| compound | symmetry | system | theory | calculated direct gap E_g,dir [eV] | measured |
|---|---|---|---|---|---|
| TiSnPtS6 | R3, no. 146 | +2.4% biaxial strain in the (0001) plane, other dimensions held | DFT-LDA | 0.711 | - |
| KMgAuSe2 | P2/c, no. 13 | - | r²SCAN+D3(BJ)+SOC | 2.548 | - |
| CrVO4-type gallium orthophosphate | Cmcm, no. 63 | - | GGA-PBEsol | 3.434 | GaPO4 (P3121): band gap = 7.1 eV |
| Al2PAs | P3m1, no. 156 | -2.4% biaxial strain in the (0001) plane | PBEsol+D3(BJ) | 2.202 | - |